PET-OMat-S (machine-learned potential) run on TaRuCoMg (F-43m) finished: formation energy = -0.3 eV atom⁻¹
r2SCAN+D3(BJ) run on ordered Ti2Mo0.5W0.5Al3 (C2/m) finished: atomic volume = 15 Å³ per atom
PET-OMAD-S (machine-learned potential) run on Al2Ga5P3Sb4 (R3m), under biaxial strain of +1.5% in the (0001) plane finished: atomic volume = 25 Å³ per atom
r2SCAN+rVV10 run on Sn2Ge3Se6 (C2) finished: D(E) averaged from about 0.4 eV below to about 0.4 eV above E_F = 0.303 states/eV per atom
DFT (r2SCAN) run on Cd2Cs (Imma) finished: density = 5.330 g/cm^3, unit-cell parameter a = 5.511 Å, b-axis length = 9.183 Å
r2SCAN+D3(BJ) run on yttrium digermanate (C2/m) finished: softest optical mode frequency at q = 0 (negative if unstable) = 37.73 cm^-1, average high-frequency dielectric constant = 3.274, direction-averaged n(0) = 1.810 [experimental value: Y2Ge2O7 (P41212): refractive index 1.84]
MACE-MPA-0+D3(BJ) (machine-learned potential) run on wolframite-type nickel(II) molybdate, under biaxial strain of -1% in the (001) plane (remark: not the ground state; without LO-TO splitting) finished: ω_max(Γ) = 825 cm^-1 [experimental value: unstrained NiMoO4 (P2/c): highest zone-centre phonon 852 cm⁻¹ (polycrystal, 295 K, Raman spectroscopy)]
SevenNet-l3i5 (machine-learned potential) run on Mn3Ge4S3Se4 (R3m) (remark: not the ground state) finished: atomic volume = 21 Å³ per atom